Computed values

When delafossite CuScO2 [R-3m] is calculated with WC, the computed band gap is 2.22 eV. Experimentally, CuScO2 (R-3m) has an optical gap of 3.88 eV (3-layer polytype, powder, UV-vis absorption spectra).